Calculated properties

Q: What does DFT (r2SCAN) give for orthorhombic Mg2RhPd in Pmma?
A: The cell volume per atom is 15.1 A^3/atom.

Q: What does DFT (r2SCAN) give for rock salt zirconium monophosphide?
A: The cell volume per atom is 18.5 A^3/atom.
In the lab, it shows a volume of 18.30 Å³/atom (diffraction).

Q: What does VASP (PBEsol with hybrid band edges) give for BAs containing 10^17 Be atoms/cm³, grown at 900 °C and anion richness 0.5 (0 = anion-poor, 1 = anion-rich) (remark: an upper limit)?
A: The log₁₀ of the charge carried by compensating defects in e per cm³ is 12.

Task: estimate the DFT (r2SCAN) result for orthorhombic TiGeO4 in Pnc2.
Answer: density 5.26 g/cc, energy above the lowest-energy combination of other phases 34 meV per atom and cohesive energy per atom 5.83 eV per atom